Simulation summary

Calculations on Sr6S5Se (C2/m) with r2SCAN yield a static permittivity of 10.6.

With PBEsol, we obtain for magnesium mercury zinc selenide (Mg2HgZn2Se5) (I-4m2) (pressurized to 0.5 GPa) (remark: doubtful) a static permittivity of 11.1.

Calculations on rhombohedral KNbO3 (R3m) (-1% biaxial strain in the (11-20) plane) with r2SCAN+D3(BJ) yield a static permittivity of 56.1. In the lab, unstrained KNbO3 (Amm2) shows a static permittivity of 700 (293 K, approximate value).

With PBEsol, we obtain for scandium tungsten nitride (ScWN3) (R3c) a static permittivity of 81.2.

With r2SCAN, we obtain for scheelite-type NaBiW2O8 (I-4) a static permittivity of 31.3. Measurements on Na0.5Bi0.5WO4 (tetragonal scheelite, I41/a) find a static permittivity of 25.7 (ceramic, TE01delta dielectric resonator).

Calculations on rock-salt ZnO (Fm-3m) (uniaxial strain ∥ [111]: -1.5%, transverse dimensions constant) with r2SCAN+D4 yield a static permittivity of 21.5. Measurements on unstrained ZnO (P63mc) find a static permittivity of 8.8 (longitudinal-mode transducer).

With r2SCAN, we obtain for RbLi2BiBr3Cl3 (P1) a static permittivity of 9.6.

Calculations on Ba2MgCdZn2Se6 (C2/m) ((010) in-plane biaxial strain of +1.6%) with PBEsol yield a static permittivity of 16.6.

With PBEsol, we obtain for potassium sodium gold oxide (K2NaAuO) (P4/mmm) (remark: doubtful) a static permittivity of 13.1.

With r2SCAN, we obtain for zinc mercury titanium oxide (ZnHgTi2O6) (R3) (uniaxial strain ε = -1.2% along [0001]) a static permittivity of 27.8.

With r2SCAN, we obtain for Na2Ga2O2SSe (Pm) (-1% biaxial strain in the (001) plane) a static permittivity of 6.8.

With LDA, we obtain for K2LiAlH6 (Fm-3m) (at 4.5 GPa) a static permittivity of 7.4.